Computed values

## Ba$_{2}$AlSbO$_{6}$ (P4/mmm)
r2SCAN+D3(BJ)-ATM results
bulk modulus: 160 GPa

## PbSnO2, sheet, +2% uniaxial strain in its plane, at right angles to a shortest lattice vector, other dimensions held
MS2 results
orientationally averaged effective hole mass (harmonic average): 4.015 m0

## rock-salt strontium sulfide
DFT-PBE results
computed minimum direct band gap: 3.014 eV
measured: smallest direct gap 4.83 eV (NaCl type, single crystal, 2 K, direct gap at X point)

## Sr2TiMnSe6 (Fm-3m)
revPBE results
magnetic moment: 0.36 μB per atom

## CuSe (P63mc)
DFT-PBE results
electronic DOS in a window of about ±0.2 eV centered on the Fermi energy: 0.792 states/eV per atom
average v$_{F}$: 4.296 10⁵ m/s

## CdHgS2 (P-4m2)
PET-OMat-S (machine-learned potential) results
bulk modulus: 51 GPa

## PbOS (P4/nmm)
PBE+D3(BJ) results
V/N: 17.2 Å³/atom

## TaWTiN$_{3}$ (Cm), +1% uniaxial strain parallel to [010]
CHGNet 0.3.0 (machine-learned potential) results
strain energy: 0.631 meV/atom
uniaxial normal stress (compression negative): 1.879 GPa

## nevskite (bismuth monoselenide), -2.4% (0001) biaxial strain, out-of-plane dimension fixed
SevenNet-l3i5+D3(BJ) (machine-learned potential) results
strain energy: 10.33 meV/atom
⟨σ$_{∥}$⟩ (tension positive): -2.502 GPa

## MgCdZn$_{4}$O$_{6}$ (Cm)
DFT-PBE results
E$_{form}$: -1.54 eV atom⁻¹

## ordered Si$_{0.5}$Sn$_{0.5}$ (P6$_{3}$mc), +1% (0001) biaxial strain, out-of-plane dimension fixed
GFN1-xTB (tight binding) results
strain energy: 2.400 meV/atom
⟨σ$_{∥}$⟩ (tension positive): 1.366 GPa

## SiO2 (P3221), at 9 GPa
MACE-MPA-0 (machine-learned potential) results
V/N: 11.3 Å³/atom
measured: SiO2 (P3221) at ambient pressure: volume 12.56 Å³/atom (diffraction)

## InAl$_{3}$C$_{3}$ (P-6m2)
PET-MAD-S 1.6 (machine-learned potential) results
E$_{form}$: 0.20 eV atom⁻¹

## ordered Ge$_{1.5}$Sn$_{1.5}$N$_{4}$ (P-6), +2.4% (0001) biaxial strain, out-of-plane dimension fixed
DFT-PBE results
strain energy: 13.27 meV/atom
⟨σ$_{∥}$⟩ (tension positive): 6.213 GPa

## Sn$_{2}$CSi$_{5}$ (Cmm2), -3% uniaxial strain parallel to [100]
DFT (r2SCAN) results
V/N: 20.2 Å³/atom

## sodium iron trifluoride (Cmcm), AFM stacking of FM (010) layers
DFT (r2SCAN) results
magnetic moment: 0.00 μB per atom

## In$_{2}$Ga$_{2}$Sb$_{3}$P (R3m), +3% uniaxial strain parallel to [11-20]
r2SCAN+D4 results
V/N: 29.7 Å³/atom

## Na$_{9}$Ga$_{4}$ (Cmcm), biaxially strained by +1% in the (001) plane
DFT (r2SCAN) results
remark: doubtful
electronic DOS in a window of about ±0.4 eV centered on the Fermi energy: 0.370 states/eV per atom

## zinc-blende AlAs (F-43m), +1.5% uniaxial strain along [111], other dimensions held
WC results
orientationally averaged effective hole mass (harmonic average): 0.223 m0

## TiSnSe$_{4}$, nanosheet, strained +0.8% along both in-plane axes
SevenNet-l3i5 (machine-learned potential) results
strain energy: 0.969 meV/atom
average in-plane stress σ$_{2D}$ (+ tensile, − compressive): 0.464 N/m

## cadmium zirconate (R3c), -1.5% uniaxial strain parallel to [1-100]
MACE-MPA-0 (machine-learned potential) results
strain energy: 1.637 meV/atom
uniaxial normal stress (compression negative): -2.578 GPa

## Pb$_{3}$HgTe$_{4}$ (R3m)
DFT-PBEsol results
mass density: 6.608 g/cc
avg. NN distance r$_{NN}$: 2.968 angstrom
unit-cell edge length a: 4.548 angstrom
lattice constant c: 56.07 angstrom
mean Pb-site bond distance (CN = 4): 3.136 angstrom

## TiMoN$_{2}$ (P-6m2), biaxially strained by -1% in the (0001) plane
DFT-PBEsol results
electronic DOS in a window of about ±0.2 eV centered on the Fermi energy: 0.327 states/eV per atom
average v$_{F}$: 2.119 10⁵ m/s
strain energy: 4.738 meV/atom
⟨σ$_{∥}$⟩ (tension positive): -7.969 GPa

## Hf2ZrSnSe8 (I-42m)
DFT-PBE results
orientationally averaged effective hole mass (harmonic average): 0.424 m0